First-principles data

GGA-PBEsol predicts that trigonal SnSi₃CGe₃ (P3m1) (remark: without LO-TO splitting) has a maximum zone-center phonon frequency (no LO-TO splitting) of 698 cm-1.
LDA gives Al2B (P-3m1) a lowest Γ-point phonon frequency excluding acoustic modes (imaginary reported as negative) of 273.5 cm-1.
HSEsol gives Cu2GaAlO4 (P-3m1) a calculated E_gap of 2.8 eV. In the lab, CuAl0.5Ga0.5O2 (alloy, R-3m) shows a band gap of 2.84 eV (optical absorption).
EAM (force field) predicts that monoclinic Ag₂Pd₃Ni₅ (C2) has an arithmetic mean of the Voigt and Reuss shear moduli of 38.55 GPa, a VRH Young's modulus of 106.0 GPa, a frequency of the highest optical mode at Γ in the computed cell of 240.6 cm-1, an energy of mixing ΔE_mix (reference states: Pd₄Ag and Ni₄Ag, both in space group Immm) of 36.82 meV atom⁻¹, a Poisson's ratio (Hill) of 0.375 and a longitudinal wave velocity of the polycrystalline aggregate of 4.381 km/s.
optB88-vdW predicts that monoclinic AgLiAsCl₆ (C2) (remark: doubtful: the average over energy may be far from the value at the Fermi level itself, and can even change the other way) has an electronic DOS in a window of about ±0.2 eV centered on the Fermi energy of 0.446 states/eV per atom.
r²SCAN+D3(BJ) predicts that monoclinic Bi₄CaSrO₈ (Cm) (-1.2% biaxial strain in the (100) plane) has a calculated smallest direct gap of 3.284 eV.
GGA-PBEsol gives monoclinic CdN₆ (C2) a formation enthalpy of 0.4 eV per atom. In the lab, CdN6 (Pbca) shows a formation enthalpy of 107.8 kcal/mol (298 K).
r²SCAN gives rhombohedral Ge₄SSeTe₂ (R3m) (-1.5% biaxial strain in the (0001) plane, other dimensions held) a nearest-neighbor distance averaged over all atoms of 2.675 angstrom, a distance from germanium to the closest atom in its first coordination shell of 2.558 angstrom and a longest Ge–X distance (X = first-shell neighbor) of 3.264 angstrom.